Simulation summary

AgGa$_4$Ge$_3$Sr$_2$ (C222, orthorhombic), Si at the Ga position (site 2 of 3), 1 out of 12 by optB88-vdW -> density of states within about 0.4 eV of the Fermi level 0.341 states/eV per atom
In$_4$MgSr$_5$, (110) film, thickness ≈ 9 Å, Ga substituted for the outermost In by PBEsol -> work function 3.1 eV
Pb2SO4F2 (C2/c) by MACE-MPA-0 (machine-learned potential) -> volume 15 Å³/atom; vs experimental value: volume = 14.53 Å³/atom (diffraction)
HgPbTe$_4$Zn$_2$ (Pmm2, orthorhombic), neutral Hg on the Pb site, 32-atom supercell, elemental reference states by HSE06 (remark: doubtful: it includes the strain energy of another functional's geometry) -> formation energy -0.2 eV